Zn2Si2SbPAs2 in #5 by WC => calculated minimum direct band gap 0.723 eV
C3H12AlN in #160 by r²SCAN+D3(BJ)-ATM => electron band mass 1.66 m_0
ZrCuAl in #74 by PBEsol => formation energy -0.42 eV/atom
YAuSnS3 in #63, biaxial ε∥ = +0.75%, (001) plane by PET-MAD-S 1.6+D3(BJ) (machine-learned potential) => atomic volume 24.1 Å^3/atom
CrAu4 in #87 by PBEsol => atomic volume 16.4 Å^3/atom
In3Sc2N5 in #12, ε_[001] = +2%, uniaxial by PET-OMAD-S (machine-learned potential) => atomic volume 12.2 Å^3/atom
LaGdNi4Ga2 in #187 by PBEsol => bulk modulus B0 93 GPa
C2H8N2 in #14, under 1 GPa by HSE06+D3 => calculated minimum direct band gap 5.923 eV
Cu8FeCo in Cmmm by r²SCAN => density 9.012 g/cm^3, average nearest-neighbor distance 2.507 Å, unit cell dimension a 3.575 Å, b 18.27 Å, cell parameter along the c axis 3.517 Å, ⟨dNN⟩ (Cu site, 12-fold coordination) 2.530 Å
Y2TiIrSi2 in #115 by PET-OMat-S (machine-learned potential) => isotropic shear modulus μ (Hill approximation) 52.43 GPa, polycrystalline Young's modulus (Hill) 134.8 GPa, elastic modulus C11 155.2 GPa, elastic modulus C12 81.58 GPa, elastic modulus C13 75.72 GPa, elastic modulus C33 168.7 GPa
NaLiZnS2 in #156, constrained to the NaLiZnSe2 lattice by r²SCAN+D3(BJ) => calculated minimum direct band gap 2.027 eV; vs observed: unstrained NaLiZnS2 (alloy, P-3m1): band gap = 3.41 eV (UV-Vis transmission)
TaS in P63/mmc by HSEsol => atomic volume 14.8 Å^3/atom